Computed values

* NiRuMo<sub>2</sub> (space group Cmmm, #65): DFT (PBEsol) Poisson's ratio (Hill) 0.316, longitudinal sound speed in the polycrystalline material 6.413 km/s, polycrystalline transverse sound velocity 3.328 km/s, Debye temperature Θ<sub>D</sub> from the average sound velocity 464.6 K
* Mo<sub>2</sub>TiTa (space group Cmmm, #65): DFT (PBEsol) Poisson's ratio (Hill) 0.353, longitudinal sound speed in the polycrystalline material 5.280 km/s, polycrystalline transverse sound velocity 2.515 km/s, Debye temperature Θ<sub>D</sub> from the average sound velocity 334.9 K
* Al<sub>2</sub>La<sub>6</sub>O (space group Fm-3m, #225): HSE03 Poisson's ratio (Hill) 0.248, longitudinal sound speed in the polycrystalline material 3.753 km/s, polycrystalline transverse sound velocity 2.174 km/s, Debye temperature Θ<sub>D</sub> from the average sound velocity 233.3 K
* MoVSi<sub>2</sub> (space group Pmm2, #25): DFT (PBEsol) Poisson's ratio (Hill) 0.368, longitudinal sound speed in the polycrystalline material 6.607 km/s, polycrystalline transverse sound velocity 3.015 km/s, Debye temperature Θ<sub>D</sub> from the average sound velocity 423.5 K
* Hf2C (space group Fd-3m): DFT (PBEsol) Poisson's ratio (Hill) 0.266, longitudinal sound speed in the polycrystalline material 4.623 km/s, polycrystalline transverse sound velocity 2.610 km/s, Debye temperature Θ<sub>D</sub> from the average sound velocity 342.6 K
* Pt<sub>3</sub>PdCo<sub>4</sub> (space group I4/mmm, #139): DFT (PBEsol) Poisson's ratio (Hill) 0.288, longitudinal sound speed in the polycrystalline material 5.170 km/s, polycrystalline transverse sound velocity 2.821 km/s, Debye temperature Θ<sub>D</sub> from the average sound velocity 399.6 K
* KBaBi (space group F-43m): DFT (PBEsol) Poisson's ratio (Hill) 0.296, longitudinal sound speed in the polycrystalline material 2.606 km/s, polycrystalline transverse sound velocity 1.403 km/s, Debye temperature Θ<sub>D</sub> from the average sound velocity 129.2 K
* ZnMoTi<sub>2</sub> (space group Fm-3m, #225): DFT (PBEsol) Poisson's ratio (Hill) 0.372, longitudinal sound speed in the polycrystalline material 5.555 km/s, polycrystalline transverse sound velocity 2.506 km/s, Debye temperature Θ<sub>D</sub> from the average sound velocity 340.3 K
* TaSiP<sub>2</sub> (space group Amm2, #38): DFT (PBEsol) Poisson's ratio (Hill) 0.291, longitudinal sound speed in the polycrystalline material 5.735 km/s, polycrystalline transverse sound velocity 3.111 km/s, Debye temperature Θ<sub>D</sub> from the average sound velocity 416.1 K
* GaLa<sub>3</sub>C (space group Pm-3m, #221): DFT (PBEsol) Poisson's ratio (Hill) 0.261, longitudinal sound speed in the polycrystalline material 4.116 km/s, polycrystalline transverse sound velocity 2.342 km/s, Debye temperature Θ<sub>D</sub> from the average sound velocity 259.7 K
* Ag<sub>3</sub>PSe<sub>4</sub> (space group P-43m, #215): AM05 Poisson's ratio (Hill) 0.413, longitudinal sound speed in the polycrystalline material 3.436 km/s, polycrystalline transverse sound velocity 1.320 km/s, Debye temperature Θ<sub>D</sub> from the average sound velocity 151.9 K
* SnNbBa<sub>2</sub>O<sub>6</sub> (space group Fm-3m, #225): HSE06 hybrid DFT Poisson's ratio (Hill) 0.288, longitudinal sound speed in the polycrystalline material 6.003 km/s, polycrystalline transverse sound velocity 3.277 km/s, Debye temperature Θ<sub>D</sub> from the average sound velocity 442.9 K
* zinc-blende gallium mononitride (space group F-43m, #216): r2SCAN meta-GGA Poisson's ratio (Hill) 0.257, longitudinal sound speed in the polycrystalline material 7.582 km/s, polycrystalline transverse sound velocity 4.337 km/s, Debye temperature Θ<sub>D</sub> from the average sound velocity 636.5 K [expt.: GaN (P63mc): Poisson's ratio 0.18 (single crystal, 298 K), longitudinal speed of sound 7.799 km/s (single crystal, average of measured single-crystal elastic constants), transverse speed of sound 4.444 km/s (single crystal, average of measured single-crystal elastic constants); GaN (wurtzite, P63mc): Debye temperature 636 K (0 K, from elastic constants, derived from measured elastic constants)]
* half-Heusler SnCoNb: r2SCAN meta-GGA Poisson's ratio (Hill) 0.285, longitudinal sound speed in the polycrystalline material 5.734 km/s, polycrystalline transverse sound velocity 3.146 km/s, Debye temperature Θ<sub>D</sub> from the average sound velocity 403.2 K
* Co<sub>4</sub>MnSc (space group F-43m, #216): MACE-MPA-0 (machine-learned potential) Poisson's ratio (Hill) 0.309, longitudinal sound speed in the polycrystalline material 5.236 km/s, polycrystalline transverse sound velocity 2.753 km/s, Debye temperature Θ<sub>D</sub> from the average sound velocity 389.0 K
* W<sub>2</sub>TiTa (space group Imm2, #44): DFT (PBEsol) Poisson's ratio (Hill) 0.340, longitudinal sound speed in the polycrystalline material 4.681 km/s, polycrystalline transverse sound velocity 2.307 km/s, Debye temperature Θ<sub>D</sub> from the average sound velocity 305.1 K